First-principles data

cubic NbFe2In in Fm-3m, (110) plane strained biaxially by +1% / revTPSS / volume per atom: 14 Å3/atom
tetragonal silicon disulfide in I-42d, +1.5% uniaxial strain parallel to [110] / PET-OMat-S (machine-learned potential) / volume per atom: 23 Å3/atom [experiment: unstrained SiS2 (I-42d): volume 21.34 Å³/atom (diffraction)]
monoclinic Sc6Bi2SbS3 in C2/m / MACE-MPA-0 (machine-learned potential) / softest optical mode frequency at q = 0 (negative if unstable): 66.62 cm⁻¹
NbW2C2N in Amm2 / PET-OMat-S (machine-learned potential) (remark: without LO-TO splitting) / maximum zone-center phonon frequency (no LO-TO splitting): 662 cm⁻¹